Crystal  Space group  Case  Functional  Atomic volume [Å³/atom]  expt.
KBiHf2O6  P4/mmm  -  PBE+rVV10L  13.9  -
Ag5CuSn2  Pmm2  -  MACE-MPA-0 (machine-learned potential)  18.6  -
Al₂O₂Se  I4/mmm, no. 139  -  MACE-MPA-0 (machine-learned potential)  12.5  -
RbAuC2N2  R-3  -  DFT (PBE)  27.3  RbAuC2N2 (C2/c): volume = 22.07 Å³/atom (diffraction)
Pb4Sb2S5Te2  R-3m  -  r²SCAN+rVV10  27.7  -
Al₃NPSb  Cm, no. 8  -  DFT (r2SCAN)  18.6  -
rock-salt TiC  Fm3̄m, no. 225  -  AM05  9.9  volume = 10.13 Å³/atom (diffraction)
Cd₆S₄SeTe  P3m1, no. 156  -  DFT (PBEsol)  26.8  -
In₃PAs₂  P3m1, no. 156  biaxially strained by +3% in the (0001) plane  GFN1-xTB (tight binding)  28.4  -
TiFeBiPbO₆  Imm2, no. 44  biaxially strained by +2% in the (001) plane  DFT (r2SCAN)  13.3  -
lime (CaO)  -  9 GPa  PET-OMat-S (machine-learned potential)  13.2  CaO (Fm-3m) at ambient pressure: volume = 13.95 Å³/atom (298 K, diffraction)
Sn₄Cu₉Ag₃  Pm, no. 6  [001] axis strained uniaxially by +1.5%  DFT (PBE)  16.0  -
Ni₇Co₂Fe₃  Pmm2, no. 25  biaxially strained by +3.6% in the (001) plane  EAM (force field)  11.2  -
V₂In₂O₃S₃  C2, no. 5  biaxially strained by -0.8% in the (001) plane  CHGNet 0.3.0 (machine-learned potential)  17.6  -
YNaF₄  R3̄m, no. 166  5 GPa  PET-OMat-S (machine-learned potential)  13.2  -
Mo₅W  C2/m, no. 12  biaxially strained by +2% in the (100) plane  MACE-MPA-0 (machine-learned potential)  16.0  -
ordered AlAs₀.₅P₀.₅  P4̄m2, no. 115  -  DFT-LDA  21.4  -
zinc-blende ZnS  F-43m  -  DFT (PBEsol)  19.2  volume = 20.51 Å³/atom (diffraction)
AlB₃N₃As  P3m1, no. 156  -  GFN1-xTB (tight binding)  8.8  -
ZnAgPt₂  Pmmm, no. 47  biaxially strained by -2% in the (100) plane  PET-MAD-S 1.6 (machine-learned potential)  15.1  -
CdHgS2  R3m  -  PBE+D3(BJ)  25.6  -
SnC₇  R3, no. 146  -  DFT (PBE)  7.9  -
In₂NiSr₂O₆  Cmce, no. 64  -  PBE+U  14.9  -
Ga₄CaBaO₈  Imm2, no. 44  biaxially strained by +1% in the (001) plane  PET-OMAD-S (machine-learned potential)  14.0  unstrained Ga4CaBaO8 (Imm2): volume = 14.01 Å³/atom (293 K, diffraction)
cubic diamond (C)  -  [110] axis strained uniaxially by -0.5%  DFT (PBEsol)  5.6  unstrained C (Fd-3m): volume = 5.67 Å³/atom (303 K, diffraction)
ZrBaS₂  R3̄m, no. 166  [11̄00] axis strained uniaxially by +0.75%  DFT (PBE)  23.5  -
YSc2In2N5  R3m  -  PET-MAD-S 1.6 (machine-learned potential)  12.4  -
FeSb₂  Pnnm, no. 58  -  DFT (PBE)  20.6  volume = 20.32 Å³/atom (diffraction)
Fe7Co6Ni  P2/m  -0.5% biaxial strain in the (001) plane  MEAM (force field)  11.6  -
cubic HfO₂  -  -  DFT (r2SCAN)  10.6  volume = 11.15 Å³/atom (diffraction)
tetragonal SiS₂  -  biaxially strained by -0.75% in the (001) plane  PET-OMat-S (machine-learned potential)  23.1  unstrained SiS2 (I-42d): volume = 21.34 Å³/atom (diffraction)
D023 HfAl3  I4/mmm  -2% uniaxial strain along [001]  PET-OMat-S (machine-learned potential)  17.0  -